First-principles data

SrBi2O4 (C2/m), uniaxial strain ∥ [001]: -1%; PET-MAD-S 1.6+D3(BJ) (machine-learned potential); volume 18.0 Å³ per atom
KNaTiF6 (P312), biaxial ε∥ = +3%, (10-10) plane; PET-OMat-S (machine-learned potential); volume 17.9 Å³ per atom
Ag2SbAlS4 (I-4); r²SCAN; volume 24.2 Å³ per atom
KAsF6 (R-3); GGA-PBEsol; volume 17.1 Å³ per atom; vs observed: KAsF6 (R-3m): volume 14.11 Å³/atom (diffraction)
CaAu2AgZn2 (P-3m1); GGA-PBEsol; volume 18.5 Å³ per atom
Hf2S (P63/mmc), biaxial ε∥ = -1.5%, (0001) plane; rev-vdW-DF2; volume 18.8 Å³ per atom
YCdIn2 (C2/m); r²SCAN; volume 23.9 Å³ per atom
SrThBr6 (C2/m); rVV10; volume 37.4 Å³ per atom
Zr4CN3 (Pm); r²SCAN+SOC; volume 13.9 Å³ per atom
Ga2Al2P3Sb (R3m); GGA-PBEsol; volume 22.3 Å³ per atom
BeZn3Se4 (Pm), biaxial ε∥ = +1.6%, (010) plane; GGA-PBEsol; volume 21.3 Å³ per atom
chalcopyrite ZnGeSb2 (I-42d); GGA-PBEsol; volume 28.1 Å³ per atom
PbC2N2S2 (C2/c); GGA-PBEsol; volume 18.3 Å³ per atom; vs observed: volume 18.62 Å³/atom (diffraction)
ScAl2Si (I4/mmm); SevenNet-l3i5 (machine-learned potential); volume 16.8 Å³ per atom
LaMo2Si2C (P4/mmm); HSE; volume 16.1 Å³ per atom
MgZnTiSnO6 (R3); rigid-ion Morse (force field); volume 10.9 Å³ per atom